First-principles data

formula & symmetry & system & functional & remark & result & experiment \\
\hline
Ge3S2Se4 & P-3m1 & - & LDA & doubtful: it includes the strain energy of another functional's geometry & energy of formation -0.2 eV/atom & - \\
K2IClF2 & I4mm & - & r2SCAN & - & highest zone-centre vibration of the computed cell 336.9 cm⁻¹ & - \\
Hf2Si & I4/mcm & - & LDA & - & volume 18 Å³/atom & - \\
Zr2SSeTe2 & R3m & - & HSE06 & doubtful: it includes the strain energy of another functional's geometry & energy of formation -1.2 eV/atom & - \\
ZnIn2SnAs4 & I-42m & - & r2SCAN50 & - & computed band gap 2.5 eV & - \\
Cs2MoOCl5 & I4mm & - & HSE06 & - & computed band gap 2.7 eV & - \\
MgAgCl3 & P-31m & - & r2SCAN & - & lowest optical phonon at the zone centre (negative if imaginary) 20.84 cm⁻¹; mean electronic relative permittivity 3.216; long-wavelength refractive index (mean over directions) 1.793; birefringence (extraordinary less ordinary index) -0.065 & - \\
Ag2HgSiTe4 & I-42m & - & PBEsol & - & volume 31 Å³/atom & - \\
chalcopyrite ZnGeP2 & I-42d & -1.5% biaxial strain in the (001) plane & PBEsol & - & volume 19 Å³/atom & unstrained ZnGeP2 (I-42d): volume 20.05 Å³/atom (diffraction) \\
Ta3Ni & Pm-3n & - & HSE06 & without LO-TO splitting & top optical phonon 283 cm-1 & - \\
LiAlSe2 & I-42d & - & SOGGA & doubtful: it includes the strain energy of another functional's geometry & energy of formation -1.0 eV/atom & - \\
WC-type TaN & - & under biaxial strain of +1.5% in the (10-10) plane & PBEsol & - & volume 11 Å³/atom & unstrained TaN (P-6m2): volume 10.78 Å³/atom (diffraction) \\
B4P2AsSb & Amm2 & at 10 GPa & SCAN+rVV10 & - & volume 13 Å³/atom & - \\
wolframite-type ScNbO4 & P2/c & +2% uniaxial strain along [001], other dimensions held & r2SCAN+SOC & - & energy relative to the unstrained cell 4.388 meV/atom; uniaxial stress, positive in tension 5.988 GPa & - \\
Zn2Sn2SeTe3 & R3m & - & r2SCAN & without LO-TO splitting & top optical phonon 148 cm-1 & - \\
LuScAl4S8 & C2/m & on the lattice of LuScIn4S8 & HISS & - & computed band gap 0.0 eV & - \\